Crystal; Space group; System; Theory; Remark; Result; measured
w-boron nitride; P63mc; (0001) biaxial strain, ε = +0.75%; PET-OMAD-S (machine-learned potential); without LO-TO splitting; highest-frequency Γ mode without LO–TO splitting 1117 1/cm; unstrained BN (hexagonal, AA' stacking, P63/mmc): highest zone-centre phonon 1366 cm⁻¹ (Raman spectroscopy)
CsCl-type RuSi; Pm-3m; +2.4% shear strain between [001] and [110]; GGA-PBEsol; without LO-TO splitting; highest-frequency Γ mode without LO–TO splitting 270 1/cm; -
MgZnBr4; Cmmm; -; SevenNet-0 (machine-learned potential); -; min. optical phonon freq. at Γ (imag. as negative) -78.40 1/cm; -
rhombohedral GeBiSbS4; R3m; (0001) biaxial strain, ε = +1%; revTPSS; doubtful: the gap is so narrow that the bands may be inverted; hole effective mass mh* harmonically averaged over directions 0.576 m0; -
cubic La2RuAlO6; Fm-3m; -; r²SCAN; -; net magnetic moment μ 0.10 μB/atom; -
Zn3S2Se; Imm2; -1% biaxial strain in the (010) plane; GGA-PBEsol; -; static dielectric constant κ 9.3; -
tetragonal Cd2SeTe; P-4m2; -; GGA-PBE; -; "polycrystalline shear wave velocity 1.569 km s⁻¹; elastic-constant Debye temperature TD 163.0 K"; -
CuAu-ordered GaAlAs2; -; -; DFT-LDA; -; mean atomic volume 22.4 Å³/atom; -
tetragonal BeZnTe2; P-4m2; -; GGA-PBEsol; -; mean atomic volume 24.9 Å³/atom; -
tetragonal Pb2SeS; P-4m2; -; HSE; -; theoretical band gap Eg 0.72 eV; PbS0.5Se0.5 (alloy, Fm-3m): band gap 0.33 eV (300 K)
PdNiGe2; Pmn21; +2.4% biaxial strain in the (001) plane; SevenNet-0 (machine-learned potential); -; "E_strain 4.704 meV per atom; mean in-plane stress (negative in compression) 2.118 GPa"; -
zinc-blende cadmium sulfide; F-43m; biaxially strained by -1.5% in the (110) plane, cell otherwise fixed; GGA-PBEsol; -; theoretical band gap Eg 1.05 eV; unstrained CdS (sphalerite, F-43m): band gap 2.4 eV
trigonal SnTiS2Se2; P3m1; -; rVV10; -; B0 37 GPa; -
monoclinic Pb6SeS5; C2/m; -; GGA-PBE; doubtful; hole effective mass mh* harmonically averaged over directions 0.145 m0; -
monoclinic K6S2HCl; C2; -; GGA-PBEsol; -; "mass per unit volume 1.497 g/cm^3; average nearest-neighbor distance 2.838 Å; lattice parameter a 8.672 Å; length of lattice vector b 7.563 Å; unit-cell edge length c 11.51 Å; conventional unit-cell parameter β 99.79 °"; -
orthorhombic W3MoO12; Amm2; uniaxial [010] strain of -2.4%; PET-MAD-S 1.6 (machine-learned potential); -; "E_strain 5.360 meV per atom; tension-positive uniaxial stress -5.101 GPa"; -